[r2SCAN] Sc3ON in R-3: G = 65 GPa, tensile modulus = 169 GPa
[r2SCAN] Co2NiPt in P42/mmc: G = 108 GPa, tensile modulus = 278 GPa
[r2SCAN] Gd2O3 in C2/m: G = 59 GPa, tensile modulus = 156 GPa; vs lab value: Gd2O3 (monoclinic, C2/m): shear modulus = 58 GPa (polycrystal, 293 K, zero porosity, read from graph); Gd2O3 (phase not stated): Young's modulus = 124 GPa (ceramic, containing about 2% Tb, sintered at 1500 C)
[r2SCAN] Ta3W2B in Cmcm: G = 107 GPa, tensile modulus = 282 GPa
[r2SCAN] HfTiO4 in C2/c: G = 97 GPa, tensile modulus = 256 GPa
[r2SCAN] Mg5Zn3Se16 in R-3: G = 33 GPa, tensile modulus = 83 GPa
[r2SCAN] fluorite-type AuGa2: G = 19 GPa, tensile modulus = 54 GPa
[r2SCAN] RbAgCuTaTe4 in Ama2: G = 7 GPa, tensile modulus = 19 GPa
[PBEsol] Li7MgCu4Ge4 in P-43m: G = 45 GPa, tensile modulus = 111 GPa
[r2SCAN] Mg3N2 in Pbcn: G = 92 GPa, tensile modulus = 222 GPa
[r2SCAN+U] BiFeO3 in Cm: G = 44 GPa, tensile modulus = 111 GPa
[r2SCAN] SrOs3PtSb12 in R-3: G = 68 GPa, tensile modulus = 169 GPa
[r2SCAN] LaMg2TaN4 in I-42m: G = 53 GPa, tensile modulus = 139 GPa
[r2SCAN] ScMgRhSn in F-43m: G = 37 GPa, tensile modulus = 100 GPa
[r2SCAN+rVV10] MoTeCl3O2F3 in Cm: G = 13 GPa, tensile modulus = 32 GPa
[r2SCAN] MgSc4Ti11N17 in P1: G = 183 GPa, tensile modulus = 440 GPa
[r2SCAN] Ag2GaBO4 in I-4: G = 34 GPa, tensile modulus = 94 GPa
[r2SCAN+U] SrYMgFeO6 in Pc: G = 84 GPa, tensile modulus = 213 GPa
[r2SCAN] Zn2CoMn9N12 in Fmmm: G = 125 GPa, tensile modulus = 319 GPa
[r2SCAN+rVV10] TlCuHfTe3 in P21/m: G = 17 GPa, tensile modulus = 44 GPa
[r2SCAN] BeSiB2N4 in I-4: G = 266 GPa, tensile modulus = 621 GPa
[r2SCAN] Ba2MoO5 in Pna21: G = 38 GPa, tensile modulus = 96 GPa
[r2SCAN+rVV10] PbSnPoTe in R3m: G = 22 GPa, tensile modulus = 55 GPa
[r2SCAN] AgCuSb2Se4 in P-1: G = 13 GPa, tensile modulus = 34 GPa
[r2SCAN] RbB2PO6 in I-42d: G = 66 GPa, tensile modulus = 157 GPa
[r2SCAN] B2O3NH3 in P1: G = 24 GPa, tensile modulus = 63 GPa
[r2SCAN+U] MnCrVO6 in P-1: G = 55 GPa, tensile modulus = 139 GPa
[r2SCAN] YRh2Si2 in I4/mmm: G = 96 GPa, tensile modulus = 242 GPa
[r2SCAN] NaCl-type SnS: G = 33 GPa, tensile modulus = 84 GPa; vs lab value: SnS (Pnma): shear modulus = 23.1 GPa (at room temperature, from the speeds of sound, on a sintered polycrystal), Young's modulus = 39.6 GPa (ultrasonic pulse echo)
[r2SCAN] Be5Si2N6 in Pmm2: G = 198 GPa, tensile modulus = 465 GPa
[r2SCAN+rVV10] KNaSi2O5 in P21/c: G = 29 GPa, tensile modulus = 74 GPa
[r2SCAN] SmAc3Be4O10 in P1: G = 78 GPa, tensile modulus = 198 GPa